SCAN run on MgGeN2 (P3m1, trigonal), (11-20) face, 9.6 Å thin film finished: conduction band minimum below the vacuum level = 4.0 eV
DFT-PBEsol run on Cs2SnBrCl5 (I4mm, tetragonal) finished: computed bandgap energy = 2.2 eV
PBE+D3(BJ) run on 1T-PtSe2 (P-3m1), Bi substituting for Se, under +1.6% of biaxial strain in the (0001) plane, 1 in 18 finished: a = 3.832 Å, unit-cell parameter c = 4.809 Å, average nearest-neighbor distance at the 3-coordinate dopant site = 2.725 Å, lattice volume change on a per-atom basis = 1.991 %
DFT-r2SCAN run on LaCu2Ge2 (I4/mmm) finished: a = 4.218 Å, unit-cell parameter c = 10.16 Å; vs measured: a = 4.265, c = 10.17 Å (CeAl2Ga2 type)
DFT-PBE run on MgZnHgTe3 (Imm2, orthorhombic), (100) face, 6.7 Å thin film (remark: doubtful: it includes the strain energy of another functional's geometry) finished: γ_surf = 0.3 J/m^2
DFT-r2SCAN run on SnSi7Ge8 (P1, triclinic), As_Ge center (site 8 of 8), 1-in-16 replacement (remark: doubtful: it includes the strain energy of another functional's geometry) finished: substitution energy E_sub = 0.6 eV
PBE+D3(BJ) run on ε-InSe finished: cell volume per atom = 29 Å³ per atom
EAM (force field) run on Ni3Al4 (C2/m, monoclinic) finished: K_0 = 135 GPa
DFT-PBE run on In3GaP2As2 (Cm, monoclinic), (010) face, 8.3 Å thin film finished: E_vac − E_VBM = 5.1 eV
PBEsol+D3(BJ) run on AlBN2 (P3m1, trigonal), neutral B_Al center (site 2 of 2), biaxial ε_∥ = -2%, (0001) plane in the ordered lattice's basis, cell size 32 atoms, μ_i at pure-element values finished: ΔE_f = -0.4 eV
DFT-PBE run on WS2 (P6_3/mmc, hexagonal), sheet, number of layers: 1 finished: electron effective mass m* = 0.32 m_0
PBE+D3 run on Bi5SbSeTe8 (Cm, monoclinic), sheet, 2-layer finished: E_vac − E_VBM = 4.9 eV
DFT-PBEsol run on IrNiSi2 (Pmm2, orthorhombic), (110) face, 8.9 Å thin film finished: work function φ = 5.0 eV
DFT-PBE run on LiAg2Ge (Fm-3m, cubic), (110) face, 9.1 Å thin film finished: work function φ = 4.2 eV
DFT-r2SCAN run on ThIr3B2 (P6/mmm, hexagonal), Ru_Ir center, 1-in-18 replacement finished: a = 5.470 Å, unit-cell parameter c = 3.218 Å, average nearest-neighbor distance at the 4-coordinate dopant site = 2.258 Å, lattice volume change on a per-atom basis = -0.168 %
DFT-PBEsol run on Lu2Si2O7 (C2/m) finished: a = 6.755 Å, cell parameter along the b axis = 8.838 Å, unit-cell parameter c = 4.751 Å, volumetric mass density = 6.204 g/cc, ⟨d_NN⟩ = 1.744 Å, interaxial angle β in the conventional cell = 102.1 deg; vs measured: a = 6.762, b = 8.835, c = 4.711 Å (293 K, X-ray diffraction, on the paper's own axes), density 6.02 g/cm³ (type C (monoclinic), powder, 293 K, pycnometer)
LDA+SOC run on Ga2TeS (R3m, rhombohedral), sheet, 4-layer (remark: doubtful) finished: work function φ = 5.6 eV
PBE0@PBE run on SrMgO2 (Pnma), (001) surface, 16.3 Å film finished: E_vac − E_VBM = 7.2 eV
WC run on cubic Laves phase LaIr2, Cu_Ir center, dopant: Cu, 25% finished: electronic DOS in a window of about ±0.4 eV centered on the Fermi energy = 0.738 states/eV per atom
PET-OMAD-S (machine-learned potential) run on Hg4CdSeTe4 (R3m) finished: cell volume per atom = 33 Å³ per atom
DFT-PBE run on cubic ZnSe, (110) face, 12.2 Å thin film finished: γ_surf = 0.3 J/m^2; vs measured: surface energy 0.6 J/m² ((110) face, fracture energy, fracture experiments)
DFT-r2SCAN run on ZrO2 (P42/nmc), (100) surface, 5.4 Å film finished: conduction band minimum below the vacuum level = 2.1 eV; vs measured: ZrO2 (phase not stated): electron affinity 2.5 eV
DFT-PBE run on hexagonal close-packed Cd finished: cell volume per atom = 23 Å³ per atom; vs measured: volume 21.59 Å³/atom (diffraction)
DFT-r2SCAN run on NiCoB2 (P2_1/m, monoclinic) finished: electronic DOS in a window of about ±0.2 eV centered on the Fermi energy = 0.437 states/eV per atom
DFT-PBE run on La4N3H3 (P2/m, monoclinic), (100) face, 12.0 Å thin film (remark: doubtful: it includes the strain energy of another functional's geometry) finished: γ_surf = 0.7 J/m^2
PBE+D3(BJ) run on W2S3Se (Pmn2_1, orthorhombic), sheet, number of layers: 1 finished: hole conductivity effective mass (directional harmonic mean) = 0.438 m_0
PET-OMat-S (machine-learned potential) run on Ga3AlP2As2 (R3m), (11-20) surface, 5.9 Å film finished: γ_surf = 0.7 J/m^2
DFT (LDA) run on ZnGeAs2, (110) film, ca. 8 Å thick, outermost arsenic exchanged for bismuth finished: ⟨d_NN⟩ = 2.417 Å, thickness between the outermost atoms = 7.401 Å, separation between a replacement atom and the closest atom in the rest of the thin film = 2.584 Å
PBE+D3(BJ) run on B1 BaSe, neutral v_Se center, 32 atoms per supercell (remark: doubtful: the moment doesn't fit the electron count, so bands are partly filled on this k-mesh) finished: computed largest energy gap near the Fermi level = 1.351 eV, computed electronic gap between occupied and empty levels = 0.000 eV; vs measured: undoped BaSe (NaCl structure, Fm-3m): band gap 3.42 eV (2 K, indirect, X-Gamma)
HSE06@PBE run on CaMgO4 (P2_1/c, monoclinic), (001) face, 5.2 Å thin film finished: computed E_g (direct) = 5.072 eV
DFT-PBE run on WMoN2 (P3m1, trigonal) finished: electronic DOS in a window of about ±0.2 eV centered on the Fermi energy = 0.638 states/eV per atom, Fermi velocity averaged over the Fermi surface = 3.764 10⁵ m/s
DFT-PBEsol run on CaHF (F-43m, cubic), (110) face, 7.7 Å thin film finished: conduction band minimum below the vacuum level = 0.9 eV